Ag3 Al1 Au4 (space group P4/mmm) was studied in r2SCAN, where its V/N equals 17.1 Å3/atom.

Ca10 Mg2 Sr1 (space group Fmmm) was studied in r2SCAN, where its PDOS(E_F) of strontium 4d orbitals per eV per atom of Sr equals 0.77 and its PDOS(E_F) of calcium 3d orbitals per eV per atom of Ca equals 0.89.

Within r2SCAN, Ca2 Rh3 (space group Immm) is found to have a total magnetic moment per atom of 0.00 μ_B/atom.

Hf (space group P6/mmm) was studied in r2SCAN, where its V/N equals 22.1 Å3/atom. As measured, Hf (P63/mmc) has a volume of 22.38 Å³/atom (diffraction).